Simulation summary

We ran DFT-HSE06 on the (100) facet of Sn$_2$Cu (Pnma, orthorhombic) (8.0 Å thin film) and found that its theoretical band gap is 0.0 eV. When the (10$\bar{1}$0) facet of AlZn$_2$PdY$_4$ (R$\bar{3}$m, rhombohedral) (5.7 Å thin film) is calculated with DFT-r2SCAN, the density of states within about 0.2 eV of the Fermi level is 0.691 states/eV per atom. We ran DFT-PBEsol on SnAuSr (P$\bar{6}$m2, hexagonal) and found that its volume is 26 Å³/atom. As measured, SnAuSr (Pnma) has a volume of 25.91 Å³/atom (diffraction). When the (010) surface of ScTi2N2 (Immm) (6.2 Å film) is calculated with DFT-HSE06, the theoretical band gap is 0.0 eV. When the (11$\bar{2}$0) facet of Al$_2$CoTi (R$\bar{3}$m, rhombohedral) (8.3 Å thin film) is calculated with EAM (force field), the surface energy is 1.3 J/m2. We ran DFT-r2SCAN on a neutral Zn-on-Al antisite in Ag3Zn3Al (P63/m) (28-atom cell, from the pure elements) and found that its formation energy is 0.0 eV. We ran BEEF-vdW on the (100) surface of TiCoGe (Pnma) (9.2 Å film) and found that its density of states within about 0.2 eV of the Fermi level is 0.645 states/eV per atom. We ran DFT-r2SCAN on a (110)-cut slab of GaNi$_3$Mn (≈8-Å-thick layer with the outermost Ni substituted by Pd, indices in the ordered crystal's lattice basis) (remark: doubtful: this method may have relaxed the cell to another structure than the given one) and found that its density of states within about 0.2 eV of the Fermi level is 0.629 states/eV per atom, its spin polarisation near the Fermi level is -25.27 % and its largest spin moment on one atom is 4.122 μB.